{"formula": "K3InNp2S6", "sg": "C2/m", "xc": "r2SCAN+rVV10 shifted to the HSE06 gap", "long-wavelength index of refraction": 2.64, "high-frequency relative permittivity": 6.95, "589 nm refractive index": 1.53, "long-wavelength Δn": 0.713, "birefringence value (Δn) at λ = 589 nm": 1.207, "lowest photon energy with direct absorption coefficient α_dir ≥ 1 μm⁻¹ [eV]": 1.29}
{"formula": "Rb3K2IO6", "sg": "C2/m", "xc": "r2SCAN shifted to the HSE06 gap", "long-wavelength index of refraction": 1.69, "high-frequency relative permittivity": 2.86, "589 nm refractive index": 1.72, "long-wavelength Δn": 0.016, "birefringence value (Δn) at λ = 589 nm": 0.018, "V-number": 38}
{"formula": "CmAsS", "sg": "P2_1/m", "xc": "DFT-r2SCAN", "Cm spin moment magnitude (with SOC) [μB]": 6.55}
{"formula": "Ti2AuGa3", "sg": "Imm2", "xc": "DFT-r2SCAN", "imaginary part of the dielectric constant due to interband transitions at 3 eV": 16, "imaginary part of the dielectric constant due to interband transitions at 5 eV": 15}
{"formula": "CsClO4", "sg": "Pnma", "xc": "DFT-r2SCAN", "E(VB) − E(VB−1) [eV]": 0.00}
{"formula": "NaBiSn2Br8", "sg": "P2/m", "xc": "r2SCAN+rVV10 shifted to the HSE06 gap", "calculated absorption edge offset above E_g [eV]": 0.30, "lowest photon energy with direct absorption coefficient α_dir ≥ 10 μm⁻¹ [eV]": 2.98, "direct absorption coefficient at 589 nm [per μm]": 0.00, "theoretical maximum power conversion efficiency of a 0.5 μm thick solar cell from direct absorption [%]": 6.8}
{"formula": "NH4CoPO4·H2O", "sg": "Pmn21", "xc": "r2SCAN+U+rVV10", "Neel temperature [K]": 3.4, "magnetic transition temperature (MFA) [K]": 20, "Curie–Weiss θ [K]": -35}
{"formula": "CsOCN", "sg": "Ima2", "xc": "DFT-r2SCAN", "main component V_zz of the EFG tensor at O [×10²¹ V/m²]": 11.3, "η_Q(O)": 0.01, "abs(C_Q) for O [MHz]": 7.00, "highest NQR transition frequency for O [MHz]": 2.10, "main component V_zz of the EFG tensor at N [×10²¹ V/m²]": -1.42, "η_Q(N)": 0.27}
{"formula": "PdSnSe", "sg": "Pca2_1", "xc": "DFT-r2SCAN", "absorption cross section per particle volume (C_abs/V) for a small sphere immersed in water, 400 to 700 nm [μm²/μm³]": 11, "absorption cross section per particle volume (C_abs/V) for a small sphere immersed in water, 700 to 1350 nm [μm²/μm³]": 2.6}
{"formula": "MnVO4", "sg": "Cm", "xc": "r2SCAN+U shifted to the HSE06 gap", "long-wavelength index of refraction": 2.63, "high-frequency relative permittivity": 6.92, "589 nm refractive index": 3.07, "long-wavelength Δn": 0.464, "birefringence value (Δn) at λ = 589 nm": 0.713, "lowest photon energy with direct absorption coefficient α_dir ≥ 1 μm⁻¹ [eV]": 2.21}
{"formula": "M'-YTaO4", "sg": "P2/c", "xc": "GW (G0W0 from r2SCAN)", "calculated electronic band gap [eV]": 6.30, "measured": "optical gap = 5.1 eV (at an unstated temperature, from absorption and luminescence, on a powder)"}
{"formula": "Cs2YCd3F12", "sg": "R-3m", "xc": "DFT-r2SCAN", "real part of the relative permittivity at 633 nm": 1.3, "imaginary permittivity ε″ at 633 nm": 0.61}
{"formula": "Ra2HfSe2S2", "sg": "I4/mmm", "xc": "r2SCAN+rVV10", "m_h (∥ ab) [m₀]": 3.0, "effective mass of holes in the c direction [m₀]": 0.42}
{"formula": "Tl2LaCu3F12", "sg": "P-1", "xc": "r2SCAN+U", "energy above the convex hull [meV/atom]": 78, "mass per unit volume [g/cm³]": 6.04, "formation energy E_f calculated with spin–orbit coupling (SOC) [eV atom⁻¹]": -2.410}
{"formula": "Mg2CuAu", "sg": "Fm-3m", "xc": "DFT-r2SCAN", "Bader partial charge averaged over Mg sites [e]": 1.59, "Bader partial charge averaged over Cu sites [e]": -0.92, "Bader partial charge averaged over Au sites [e]": -2.26}
{"formula": "Sc5Pd2", "sg": "Cccm", "xc": "DFT-r2SCAN", "imaginary part of the dielectric constant due to interband transitions at 3 eV": 8.8, "imaginary part of the dielectric constant due to interband transitions at 5 eV": 8.7}
{"formula": "TlAgCa2Cl6", "sg": "R3", "xc": "r2SCAN+rVV10", "Bader partial charge averaged over Tl sites [e]": 0.75, "Bader partial charge averaged over Ag sites [e]": 0.64, "Bader partial charge averaged over Ca sites [e]": 1.60, "Bader partial charge averaged over Cl sites [e]": -0.76}
{"formula": "(NH4)3(HSO4)(SO4)", "sg": "C2", "xc": "r2SCAN+rVV10", "average Bader volume per N atom [Å^3]": 15.2, "average Bader volume per H atom [Å^3]": 2.4, "average Bader volume per S atom [Å^3]": 3.6, "average Bader volume per O atom [Å^3]": 16.9}
{"formula": "Na4ScPu3S8", "sg": "R-3m", "xc": "DFT-r2SCAN", "energy above the convex hull [meV/atom]": 9, "cohesive energy (E_coh) [eV atom⁻¹]": 4.55, "mass per unit volume [g/cm³]": 5.10, "formation energy E_f calculated with spin–orbit coupling (SOC) [eV atom⁻¹]": -1.937}
{"formula": "Pu2BrCl8", "sg": "P-1", "xc": "r2SCAN+rVV10", "main component V_zz of the EFG tensor at Br [×10²¹ V/m²]": 48.1, "η_Q(Br)": 0.75, "abs(C_Q) for Br [MHz]": 359, "highest NQR transition frequency for Br [MHz]": 196}
{"formula": "Nb3Br7Cl", "sg": "P3m1", "xc": "r2SCAN+rVV10", "effective mass of electrons in the (001) plane [m₀]": 5.1}
{"formula": "C9H7BrCl3N3", "sg": "P21", "xc": "r2SCAN+rVV10 shifted to the HSE06 gap", "long-wavelength index of refraction": 1.83, "high-frequency relative permittivity": 3.34, "589 nm refractive index": 1.88, "long-wavelength Δn": 0.333, "birefringence value (Δn) at λ = 589 nm": 0.393, "V-number": 18}
{"formula": "Nb4C2SbP", "sg": "P-6m2", "xc": "DFT-r2SCAN", "volume per atom [Å^3/atom]": 14.8}
{"formula": "LaMn2Si", "sg": "R3m", "xc": "DFT-r2SCAN", "largest spin magnetic moment in an atom-centered sphere [μB]": 3.47}